Within hybrid DFT (HSE06), Li7 N1 O2 (R3m, No. 160) is found to have an average volume per atom of 9.1 Å³/atom.
Within r²SCAN+rVV10, zinc-blende copper hydride (treated as non-magnetic) is found to have a ρ of 6.91 g/cm3 and a crystal binding energy relative to isolated atoms of 3.12 eV/atom. When CuH (wurtzite, P63mc) is measured, the density is 6.39 g/cm³.
CsFe2OCl5 (P4/mmm) (element: Fe) was studied in r²SCAN+U+V, where its average U value from linear response theory with r²SCAN equals 5.14 eV and its r2SCAN linear-response inter-site V averaged over the ligands equals 0.56 eV.
Within r²SCAN+rVV10, Ag1 B1 K2 Se4 (P-1, No. 2) is found to have a ρ of 3.72 g/cm3, a formation energy ΔE_cp relative to the most competing phases of 66 meV atom⁻¹ and a crystal binding energy relative to isolated atoms of 3.42 eV/atom.
Within GW (G0W0@HSE06), cotunnite-type calcium hydride (Pnma, No. 62) is found to have a calculated band gap of 5.39 eV.
As1 Br3 O1 (Pnma, No. 62) was studied in r²SCAN+rVV10, where its calculated band gap equals 2.36 eV.
ThTl2Po3 (C2/m) was studied in r²SCAN+rVV10, where its average volume per atom equals 38.8 Å³/atom.
Within a Pourbaix diagram (r²SCAN+rVV10, with tabulated energies of ions and oxides), plumboselite (Pb3O2(SeO3)) (Cmc21, No. 36) is found to have a maximum fraction of atoms other than O and H dissolved or released as gas at pH 5 to 9 and 0.6 to 1 V of 100 %, a V(O-containing solid products)/V(parent) at the parent's least stable point for pH = 5 to 9 and E = 0.6 to 1 V of 0.0, a maximum Pourbaix decomposition energy over pH 5 to 9 and 0.6 to 1 V of 0.13 eV/atom and a log10 of maximum solubility in mol/kg over pH 5 to 9 and 0.6 to 1 V of 0.00.
Bi1 La1 Mn2 O6 (C2, No. 5) was studied in DFT (r2SCAN), where its calculated band gap equals 0.00 eV.
Within hybrid DFT (HSE06), N2 Na1 V1 (P4/nmm, No. 129) is found to have a calculated band gap of 0.82 eV.
Within r²SCAN+U, with Eu²⁺ and U = 5 eV, Eu2 Ge1 S4 (P21/m, No. 11) is found to have an E_g (r2SCAN+U, 4f electrons included) of 1.73 eV.
Mo6 O27 Os2 Rb2 (R-3, No. 148) was studied in r²SCAN+U, where its average volume per atom equals 18.9 Å³/atom.